{"compound": "orthorhombic Sc4Bi3Te", "space_group": "Cmmm", "method": "DFT (PBEsol)", "atomic volume [Å^3/atom]": 25.8}
{"compound": "tetragonal MgHg2CdTe4", "space_group": "I-42m", "system": "(001) facet, another cut", "method": "r2SCAN+rVV10", "surface formation energy [J/m²]": 0.89}
{"compound": "Sr3SbBO3", "space_group": "P63/mmc", "method": "r2SCAN+U, at the ground state's structure", "estimated EC − E_5d(Ce³⁺) [eV]": 0.88}
{"compound": "trigonal Bi4MgTe7", "space_group": "P-3m1", "method": "optB86b-vdW", "E_form [eV/atom]": -0.33}
{"compound": "monoclinic BiInO4", "space_group": "P21/c", "system": "(11-1) facet", "method": "r2SCAN meta-GGA", "valence band maximum below the vacuum level [eV]": 7.47}
{"compound": "tetragonal AgZn2InTe4", "space_group": "I-42m", "method": "HSE06+D3", "atomic volume [Å^3/atom]": 29.9}
{"compound": "tetragonal ZrTiMo", "space_group": "I4mm", "method": "r2SCAN meta-GGA", "E_form [eV/atom]": 0.00}
{"compound": "orthorhombic Pd4SiSb", "space_group": "Pnma", "method": "r2SCAN meta-GGA", "atomic volume [Å^3/atom]": 16.1}
{"compound": "Cu2ZnSiTe2S2", "space_group": "C2", "method": "r2SCAN meta-GGA", "G-modulus [GPa]": 30, "elastic modulus (E) [GPa]": 79}
{"compound": "Nd2Pt2O7", "space_group": "Fd-3m", "method": "HSE06 hybrid DFT", "atomic volume [Å^3/atom]": 12.7, "observed": "volume 12.80 Å³/atom (diffraction)"}
{"compound": "triclinic Rh3BSb", "space_group": "P-1", "system": "(001) facet", "method": "r2SCAN meta-GGA", "surface formation energy [J/m²]": 1.20}
{"compound": "stillwellite-type barium borophosphate", "method": "HSE06 hybrid DFT", "atomic volume [Å^3/atom]": 12.9, "observed": "volume 12.77 Å³/atom (diffraction)"}